Computed values

## tetragonal BaCeO4 (P42/mmc, No. 131)
r2SCAN results
average volume per atom: 15.5 Å³ per atom

## hexagonal ordered Cs0.25Rb0.75 (P63/mmc, No. 194)
r2SCAN results
average volume per atom: 102.4 Å³ per atom

## γ-nickel, without spin polarization
r2SCAN results
average volume per atom: 10.4 Å³ per atom
observed: Ni (Fm-3m): volume = 10.94 Å³/atom (diffraction)

## monoclinic Ta3AuLa12O28 (P2/m, No. 10)
r²SCANh results
average volume per atom: 14.9 Å³ per atom